Calculated properties

Compound, Space group, Case, Theory, Remark, Highest phonon wavenumber at q = 0 (without LO–TO splitting) [cm^-1], observed
Li2TlAsS4, "I-42m, tetragonal", -, LDA, without LO-TO splitting, 387, -
SrCaMgPSb, "Cmc21, orthorhombic", -, PBEsol, without LO-TO splitting, 311, -
CO2-I, -, -, MACE-MPA-0+D3(BJ) (machine-learned potential), without LO-TO splitting, 2335, "CO2 (alpha-CO2 (cubic), Pa-3): highest zone-centre phonon 2344 cm⁻¹ (film, 65 K, infrared transmission spectroscopy)"
BeSiP2, "I-42d, tetragonal", -, PET-OMAD-S (machine-learned potential), without LO-TO splitting, 601, -
Zr4Hf4SiGe3, "I4mm, tetragonal", lattice fixed to that of Zr4Ti4SiGe3, PBEsol, without LO-TO splitting, 378, -
Nb2Ru, "P4/mmm, tetragonal", -, SevenNet-l3i5 (machine-learned potential), without LO-TO splitting, 204, -
MoPAs, "Cmc21, orthorhombic", "-2.25% biaxial strain parallel to (001), zero out-of-plane strain", MACE-MPA-0 (machine-learned potential), without LO-TO splitting, 403, -
MgY3N, "Pm-3m, cubic", -, PBEsol, without LO-TO splitting, 348, -
cubic perovskite CsCaCl3, "Pm-3m, cubic", -, PBEsol, without LO-TO splitting, 268, -
AgIn2AsSe2, "I-4m2, tetragonal", -, optB88-vdW, without LO-TO splitting, 209, -
MgPb2SnS4, "C2/m, monoclinic", pressurized to 3 GPa, r2SCAN, without LO-TO splitting, 263, -
CuAu2AsS4, "I-42m, tetragonal", -, PBEsol, without LO-TO splitting, 304, -
cubic MnZrF6, -, +0.5% biaxial strain parallel to (001), HSE06, without LO-TO splitting, 637, -
Ge2Sn4Se5Te, P3m1, -1% biaxial strain in the (11-20) plane, SevenNet-l3i5 (machine-learned potential), without LO-TO splitting, 176, -
Ba3SiS4O, "R3m, rhombohedral", -, PBEsol, without LO-TO splitting, 855, -
Ti2W, "I4/mmm, tetragonal", "+3% biaxial strain parallel to (001), zero out-of-plane strain", vdW-DF2, without LO-TO splitting, 244, -
CaYB2O6, "R-3, rhombohedral", lattice fixed to that of BaYB2O6, PBEsol, without LO-TO splitting, 1153, -
Hf3Zn, "P4/mmm, tetragonal", -, LDA, without LO-TO splitting, 173, -
CSi5, "C2/m, monoclinic", -, MACE-MPA-0 (machine-learned potential), doubtful: it relaxed to a cell whose proportions differ from the given one's by over 8%; without LO-TO splitting, 605, -
gamma-MoNi3, -, -, r2SCAN, without LO-TO splitting, 276, -
ordered PbS0.5Te0.5, "R-3m, rhombohedral", pressurized to 2 GPa, LDA, without LO-TO splitting, 182, -
Hf3NbC2Si2, "P3m1, trigonal", -, PBEsol, without LO-TO splitting, 605, -
SiC, "P3m1, trigonal", "+3% biaxial strain parallel to (11-20), zero out-of-plane strain", HSEsol, without LO-TO splitting, 898, "unstrained SiC (3-layer polytype, F-43m): highest zone-centre phonon 795 cm⁻¹ (Raman)"
NbPtMo2S8, P-6m2, -, rVV10, without LO-TO splitting, 421, -